{"formula": "In2GeCl2Br2", "sg": "Immm", "xc": "rVV10", "remark": "without LO-TO splitting", "top zone-centre optical mode [cm⁻¹]": 206}
{"formula": "FeNi3Al4", "sg": "P4/mmm", "case": "+2.4% biaxial strain in the (100) plane", "xc": "r²SCAN", "remark": "without LO-TO splitting", "top zone-centre optical mode [cm⁻¹]": 357}
{"formula": "PSF3", "sg": "Pmn21", "case": "at 1 GPa", "xc": "rVV10", "remark": "without LO-TO splitting", "top zone-centre optical mode [cm⁻¹]": 893}
{"formula": "InAlP2", "sg": "Pmm2", "xc": "GGA-PBEsol", "remark": "without LO-TO splitting", "top zone-centre optical mode [cm⁻¹]": 441}
{"formula": "In4Se3S", "sg": "R3m", "case": "+0.5% uniaxial strain along [11-20]", "xc": "r2SCAN+D3(BJ)", "remark": "without LO-TO splitting", "top zone-centre optical mode [cm⁻¹]": 266}
{"formula": "Ti6MoAlC4", "sg": "P-6m2", "xc": "PET-MAD-S 1.6 (machine-learned potential)", "remark": "without LO-TO splitting", "top zone-centre optical mode [cm⁻¹]": 631}
{"formula": "CrMo2Os6Si3", "sg": "Immm", "xc": "r²SCAN", "remark": "without LO-TO splitting", "top zone-centre optical mode [cm⁻¹]": 361}
{"formula": "Zr3PdZn2", "sg": "P4mm", "xc": "MACE-MPA-0 (machine-learned potential)", "remark": "without LO-TO splitting", "top zone-centre optical mode [cm⁻¹]": 187}
{"formula": "SrMgAg2In2", "sg": "P-3m1", "xc": "GGA-PBEsol", "remark": "without LO-TO splitting", "top zone-centre optical mode [cm⁻¹]": 188}
{"formula": "Lu2Zr2Se7", "sg": "Fd-3m", "xc": "SevenNet-l3i5 (machine-learned potential)", "remark": "without LO-TO splitting", "top zone-centre optical mode [cm⁻¹]": 245}
{"formula": "In2Ga6Se7S", "sg": "P3m1", "case": "+1% biaxial strain in the (0001) plane", "xc": "PET-MAD-S 1.6+D3(BJ) (machine-learned potential)", "remark": "without LO-TO splitting", "top zone-centre optical mode [cm⁻¹]": 315}
{"formula": "K2NiF2Br2", "sg": "C2/m", "xc": "HISS", "remark": "without LO-TO splitting", "top zone-centre optical mode [cm⁻¹]": 479}
{"formula": "Ca2Cu2Sn", "sg": "Cmmm", "case": "on the lattice of Y2Cu2Sn", "xc": "GGA-PBEsol", "remark": "without LO-TO splitting", "top zone-centre optical mode [cm⁻¹]": 213}
{"formula": "A-La2O3", "xc": "GGA-PBEsol", "remark": "without LO-TO splitting", "top zone-centre optical mode [cm⁻¹]": 438, "measured": "highest zone-centre phonon 408 cm⁻¹ (single crystal, Raman spectroscopy)"}
{"formula": "MgHfRuAu", "sg": "F-43m", "xc": "GGA-PBEsol", "remark": "without LO-TO splitting", "top zone-centre optical mode [cm⁻¹]": 278}
{"formula": "CaZr2SeO8", "sg": "Cmmm", "xc": "GGA-PBEsol", "remark": "without LO-TO splitting", "top zone-centre optical mode [cm⁻¹]": 770}
{"formula": "Pb4CGe3", "sg": "P-4m2", "case": "+3% biaxial strain in the (001) plane, other dimensions held", "xc": "GGA-PBEsol", "remark": "without LO-TO splitting", "top zone-centre optical mode [cm⁻¹]": 340}
{"formula": "CoNiAgIr", "sg": "Pmm2", "case": "-0.5% uniaxial strain along [010]", "xc": "SevenNet-l3i5 (machine-learned potential)", "remark": "without LO-TO splitting", "top zone-centre optical mode [cm⁻¹]": 266}
{"formula": "BaSrS2O8", "sg": "R-3", "xc": "r²SCAN", "remark": "without LO-TO splitting", "top zone-centre optical mode [cm⁻¹]": 1168}
{"formula": "Mg2Zr2Li", "sg": "I4/mmm", "xc": "HSE12", "remark": "doubtful: it relaxed to a cell whose proportions differ from the given one's by over 8%; without LO-TO splitting", "top zone-centre optical mode [cm⁻¹]": 443}
{"formula": "AuAg", "sg": "Pmmn", "xc": "PET-OMAD-S (machine-learned potential)", "remark": "without LO-TO splitting", "top zone-centre optical mode [cm⁻¹]": 162}
{"formula": "Ta4CSb2P", "sg": "P-3m1", "xc": "HSE", "remark": "without LO-TO splitting", "top zone-centre optical mode [cm⁻¹]": 586}
{"formula": "Sc4C3", "sg": "I-43d", "xc": "r²SCAN", "remark": "without LO-TO splitting", "top zone-centre optical mode [cm⁻¹]": 604}
{"formula": "PdHgF6", "sg": "R-3", "xc": "GGA-PBEsol", "remark": "without LO-TO splitting", "top zone-centre optical mode [cm⁻¹]": 562}